CdI2-type magnesium bromide (biaxially strained by -0.5% in the (0001) plane) was studied in HSE06@PBE, where its computed bandgap equals 5.62 eV. Experimentally, unstrained MgBr2 (P-3m1) has a band gap of 8.2 eV.
Within PET-OMat-S (machine-learned potential), Mg2TlIn intermetallic (space group F-43m) is found to have a c11 of 25.23 GPa, a c12 of 31.15 GPa and a c44 of 9.09 GPa.
Within PBE+D3(BJ), ReMoS2Se2 (space group P3m1) is found to have a ρ_calc of 7.698 g/cm^3, a mean NN distance of 2.438 Å, a cell length a of 3.184 Å, a c-axis lattice parameter of 12.39 Å and an average distance from the Re site to its 6 nearest neighbors of 2.472 Å.
tantalum molybdenum sulfide (TaMoS4) (space group P-3m1) (biaxially strained by +1.6% in the (10-10) plane) was studied in PBE+D3(BJ), where its electronic density of states near the Fermi level (within about 0.4 eV) equals 0.316 states/eV per atom, its strain energy per atom equals 3.228 meV atom⁻¹ and its avg. in-plane stress (+ = tension) equals 1.932 GPa.
Within PBE, CrFeNi2 intermetallic (space group Pmmm) (biaxially strained by +0.8% in the (001) plane) is found to have a cell length a of 2.534 Å, a b of 3.665 Å, a c-axis lattice parameter of 4.947 Å, a ρ_calc of 8.142 g/cm^3, a mean NN distance of 2.470 Å and a shortest Ni nearest-neighbour distance of 2.466 Å.
InGaAl2N4 (space group P-42m) was studied in GW (G0W0@PBEsol), where its computed minimum direct energy gap equals 2.685 eV.
ordered Hf0.5Ti0.5Ge (space group Cmmm) was studied in MS2 (remark: doubtful: it includes the strain energy of another functional's geometry), where its enthalpy of formation equals -0.53 eV per atom.
Pb4ZnS4Se (space group Cm) was studied in PBEsol, where its ρ_calc equals 7.134 g/cm^3, its mean NN distance equals 2.607 Å, its cell length a equals 14.31 Å, its b equals 4.116 Å, its c-axis lattice parameter equals 10.50 Å and its lattice angle β of the conventional cell equals 124.0 degrees.
lead niobium oxide (PbNbO3) (space group Pm-3m) was studied in PBEsol, where its electronic density of states near the Fermi level (within about 0.2 eV) equals 0.398 states/eV per atom, its Hill shear modulus equals 33.74 GPa, its E_VRH equals 95.71 GPa, its c11 equals 347.5 GPa, its c12 equals 119.5 GPa and its c44 equals 10.06 GPa.
Within PBE, AuCu2 (space group P-3m1) is found to have an electronic density of states near the Fermi level (within about 0.2 eV) of 0.298 states/eV per atom and a ⟨v_F⟩ of 10.65 10⁵ m/s.
Within PBE, Li2PbSb2O7 (space group I4/mmm) is found to have a frequency of the lowest Γ-point optical mode (negative values denote imaginary frequencies) of 47.82 cm⁻¹.
zinc-blende Sn0.5Ge0.5 (+0.75% shear, axes [110] and [001]) was studied in PBE+SOC, where its electronic density of states near the Fermi level (within about 0.2 eV) equals 0.058 states/eV per atom.
Within r²SCAN, manganese aluminum carbide (Mn3AlC) (space group Pm-3m) (under 10 GPa) is found to have a total magnetic moment per atom of 1.72 μB/atom. Experimentally, Mn3AlC (Pm-3m) has a net moment of 0.72 μB/atom (extrapolated to 0 K, from the saturation magnetisation, on an induction-melted alloy).
InGaTe2 (space group P-6m2) was studied in HSE06@PBE, where its computed minimum direct energy gap equals 0.855 eV.
Within PBEsol, FeCoPtNi intermetallic (space group Pmmm) (+1.6% axial strain in the [001] direction) (remark: doubtful) is found to have a mean ε_trans of -0.539 %.
hafnium chromium carbide (HfCrC2) (space group R-3m) was studied in r²SCAN, where its volume equals 10.7 Å3/atom.
ordered ZnS0.8Se0.2 (space group R3m) (uniaxial [0001] strain of +2%, laterally clamped) was studied in PET-OMat-S (machine-learned potential), where its strain energy per atom equals 3.207 meV atom⁻¹ and its σ_uniaxial (tensile > 0) equals 2.441 GPa.
vanadium titanium carbide (VTiC2) (space group P-6m2) was studied in PBEsol (remark: without LO-TO splitting), where its highest-frequency Γ mode without LO–TO splitting equals 749 cm⁻¹.
L12 PdNi3 (space group Pm-3m) was studied in WC, where its total magnetic moment per atom equals 0.60 μB/atom. In the lab, Ni0.75Pd0.25 (alloy, Fm-3m) shows a saturation moment per atom of 0.59 μB.
CoP6Te2 (space group P-62m) was studied in PBEsol, where its volume equals 19.5 Å3/atom.
ordered Ge0.625Si0.375 (space group P3m1) was studied in Tersoff (force field), where its volume equals 21.6 Å3/atom.
Within r²SCAN, yttrium bismuth aluminum oxide (YBiAl2O6) (space group I-42m) is found to have a computed minimum direct energy gap of 3.256 eV.
Heusler VMn2Al (space group Fm-3m) was studied in PBE (remark: doubtful), where its total magnetic moment per atom equals 0.50 μB/atom. When it is measured, the saturation moment per atom is 0.455 μB (L2_1).
Within PBE, NiAg (space group Pm-3m) is found to have a volume of 14.4 Å3/atom.
Within SevenNet-0 (machine-learned potential), Ti4TeO3 (space group P-6m2) is found to have a c44 of 42.38 GPa, a ν_H of 0.423, a polycrystalline longitudinal elastic wave velocity v_l of 5.707 km/s, an aggregate shear-wave velocity V_S of 2.086 km/s and a θ_D from elastic constants of 303.8 K.
Within rev-vdW-DF2, InB7N8 (space group Amm2) (under 1 GPa) (remark: doubtful: the gap is so narrow that the bands may be inverted) is found to have an effective mass of electrons of 0.56 mₑ.
Mn2Sb2Te5 (space group P-3m1) (FM spin arrangement) was studied in LDA (remark: doubtful: it includes the strain energy of another functional's geometry), where its enthalpy of formation equals 0.09 eV per atom.
AlB2-type tantalum diboride (space group P6/mmm) was studied in LDA, where its electronic density of states near the Fermi level (within about 0.2 eV) equals 0.312 states/eV per atom and its ⟨v_F⟩ equals 9.173 10⁵ m/s.
Within LDA (VWN), a free-standing 2D crystal of YCl3 (yttrium(III) chloride) is found to have a directional harmonic mean hole mass ⟨1/m_h*⟩⁻¹ of 3.347 mₑ.
Within PBEsol, a free-standing 2D crystal of tungsten titanium telluride (WTiTe4) is found to have a work function Φ of 4.95 eV.
cesium thallium gallium fluoride (Cs2TlGaF6) (space group Fm-3m) was studied in PBE, where its K_0 equals 34 GPa.
Within r²SCAN, hafnium titanium carbide (Hf2TiC3) (space group I4/mmm) is found to have a cell length a of 3.224 Å, a c-axis lattice parameter of 13.61 Å, a ρ_calc of 10.35 g/cm^3 and a mean NN distance of 2.222 Å.